Calculated properties

At the DFT (r2SCAN) level, ThCu2H2 in P6/mmm shows a density of states within about 0.2 eV of the Fermi energy of 0.464 states/eV per atom.

According to MACE-MPA-0 (machine-learned potential), vacancy-ordered double perovskite dipotassium hexabromoplatinate has an E_f of -1.16 eV per atom. As measured, it has a formation enthalpy of -1.198 eV/atom (single crystal, 298 K).

According to DFT (PBE), Cd2HgS3 in P3m1 (-1% biaxial strain in the (0001) plane) has an electron band mass of 0.06 m_e.

At the revTPSS level, TiZrN₂ in P6̄m2 (+3% biaxial strain in the (10-10) plane) shows a density of states within about 0.2 eV of the Fermi energy of 0.310 states/eV per atom and an average band velocity magnitude at E_F of 5.056 10⁵ m/s.

According to DFT (PBE), Y6InGaN8 in C2/m has a cell volume per atom of 13.9 Å³/atom.

At the GFN1-xTB (tight binding) level, cubic indium mononitride (+3% uniaxial strain along [110]) (remark: without LO-TO splitting) shows a top zone-centre optical mode of 422 cm-1. In experiments on InN (F-43m), the highest zone-centre phonon is 457 cm⁻¹ (film, Raman scattering).

According to DFT (PBE), SiGe in P3m1 (+2% biaxial strain in the (10-10) plane) has a frequency of the lowest Γ-point optical mode (negative values denote imaginary frequencies) of 65.76 cm-1.

According to DFT (r2SCAN), TaWC₂ in C2/m has a cell volume per atom of 10.8 Å³/atom.

At the DFT (PBE) level, YFeB₂ in Pnma shows a cell length a of 5.808 Å, a cell length b of 5.203 Å and a c-axis lattice parameter of 6.127 Å.

At the HSEsol level, MgMn₂Te₃ in P3̄m1 shows a calculated minimum vertical band gap of 2.104 eV and a highest spin moment of any atom of 4.462 Bohr magnetons.

At the AM05+U level, Fe₃N₄ in Fd3̄m (remark: doubtful) shows a cell volume per atom of 9.7 Å³/atom.

According to DFT (PBEsol), RuCuAl₄ in Cmmm (remark: without LO-TO splitting) has a top zone-centre optical mode of 426 cm-1.